Ca2Pd3Si (space group R-3m) | HSE06 | calculated band-gap energy 0.00 eV
PbTe2 (space group I4/mcm), +6.75% shear strain between [110] and [001] | r2SCAN+rVV10 | calculated band-gap energy 0.00 eV
BaSrSn2N4 (space group I-4), -0.5% uniaxial strain along [110] | DSH+SOC | calculated band-gap energy 2.68 eV
NiRhCaSi2 (space group I-4m2) | SOGGA | calculated band-gap energy 0.00 eV
Ge2SSe3 (space group Cm), -3.6% biaxial strain in the (001) plane, other dimensions held | GW (G0W0 from r2SCAN) | calculated band-gap energy 2.39 eV
RbBeP (space group P63/mmc) | PBEsol | calculated band-gap energy 0.72 eV
Mo3S5Te (space group P3m1) | optB88-vdW | calculated band-gap energy 0.00 eV
SnTiO4 (space group I-4m2) | PBEsol | calculated band-gap energy 2.41 eV
NiS2 (nickel disulfide) (space group Pnnm) | r²SCAN | calculated band-gap energy 0.00 eV; vs experiment: NiS2 (cubic pyrite, Pa-3): band gap = 0.3 eV (300 K, optical studies)
SrO3 (space group Aea2), +4.5% shear strain between [100] and [010] | HSE06 | calculated band-gap energy 4.41 eV
Ni5AuSn6 (space group R-3), -2.25% biaxial strain in the (0001) plane, other dimensions held | r²SCAN | calculated band-gap energy 0.00 eV
NiRhP (space group P4/nmm) | PBEsol | calculated band-gap energy 0.00 eV